PET-OMAD-S (machine-learned potential) gives Mo2Ti (#69) (-2% uniaxial strain along [010]) a volume per atom of 15.3 Å³/atom. PBE gives lead metastannate (PbSnO3) (#161) a formation energy per atom of -1.34 eV atom⁻¹. PET-OMAD-S (machine-learned potential) predicts that CuRe (#123) has a G_VRH of 62.48 GPa, an E_VRH of 173.4 GPa, an elastic stiffness constant C11 of 404.0 GPa, an elastic stiffness constant C12 of 284.3 GPa, an elastic stiffness constant C13 of 168.3 GPa and an elastic stiffness constant C33 of 321.3 GPa. PET-MAD-S 1.6 (machine-learned potential) predicts that MoSeTe (#186) (remark: doubtful: it includes the strain energy of another functional's geometry) has a total energy with respect to the C2/m-ordered phase of 5.506 meV atom⁻¹. PBEsol predicts that Nb2LiKO6 (#155) (at 8 GPa) has a hole conductivity effective mass (directional harmonic mean) of 1.706 m0. In experiments on MoP (P-6m2), the volume is 14.35 Å³/atom (diffraction). PBE gives hexagonal molybdenum phosphide a volume per atom of 14.5 Å³/atom. Experimentally, MnAl2O4 (Fd-3m) has an ordered moment of 3.7 μB (spinel, for Mn, neutron diffraction). PBEsol predicts that manganese aluminate spinel (#227) has a largest local spin magnetic moment μ_spin of 4.327 μB. PBEsol predicts that CsCl-type DyMg (remark: without LO-TO splitting) has a highest optical phonon frequency at Γ of 214 1/cm.